DFT results

Compound; Symmetry; Theory; Remark; Result; experiment
K3SbTe3; P2_13; r2SCAN+rVV10; -; "calculated direct band gap 1.96 eV; calculated E_g^SOC 1.77 eV"; -
indium oxide (In2O3); P6_3/mmc; HSE06; -; "calculated direct band gap 2.63 eV; calculated E_g^SOC 2.17 eV"; In2O3 (cubic bixbyite, Ia-3): optical gap 3.75 eV, band gap 2.9 eV
RbTaOBr4; C2; HSE06; -; "calculated direct band gap 3.34 eV; calculated E_g^SOC 3.09 eV; calculated SOC-corrected minimum direct gap 3.13 eV"; -
RbK2YbV2O8; P-3m1; r2SCAN; -; "calculated direct band gap 1.06 eV; calculated E_g^SOC 0.73 eV"; -
KCmO2; R-3m; HSE06; -; "calculated direct band gap 4.05 eV; calculated E_g^SOC 3.61 eV"; -
Ba3ThZr2O9; P-3m1; r2SCAN; -; "calculated direct band gap 4.19 eV; calculated E_g^SOC 3.83 eV"; -
Sr3PuN4; Fmm2; HSE06; -; calculated direct band gap 1.48 eV; -
PtGa8O8; Fm-3m; r2SCAN; -; "calculated direct band gap 2.21 eV; calculated E_g^SOC 2.08 eV"; -
Tl3Cu2ZnF9; P-3m1; HSE06; -; calculated direct band gap 2.52 eV; -
NaErSe2; R-3m; HSE06; 4f levels left out; calculated direct band gap 3.80 eV; -
Tl2OsBr4Cl2; C2/m; HSE06; -; calculated direct band gap 1.41 eV; -
MnIn2Cl2F2; C2/m; HSE06; -; calculated direct band gap 3.07 eV; -
SrSeO3; P21/m; GW (G0W0 from r2SCAN); -; "calculated direct band gap 6.44 eV; QP weight at the VBM 0.79; quasiparticle renormalization factor Z at the CBM 0.83; calculated E_g^SOC 6.43 eV; calculated SOC-corrected minimum direct gap 6.43 eV"; -
MgIn2Te2Se2; C2; HSE06; -; "calculated direct band gap 1.90 eV; calculated E_g^SOC 1.74 eV; calculated SOC-corrected minimum direct gap 1.74 eV"; -
BGSe (BaGa4Se7); Pmn2_1; HSE06; -; "calculated direct band gap 2.70 eV; calculated E_g^SOC 2.64 eV"; BaGa4Se7 (Pc): band gap 2.73 eV, band gap 2.64 eV
Rb2US4; I4/mmm; HSE06; -; "calculated direct band gap 1.38 eV; calculated E_g^SOC 0.98 eV; calculated SOC-corrected minimum direct gap 0.98 eV"; -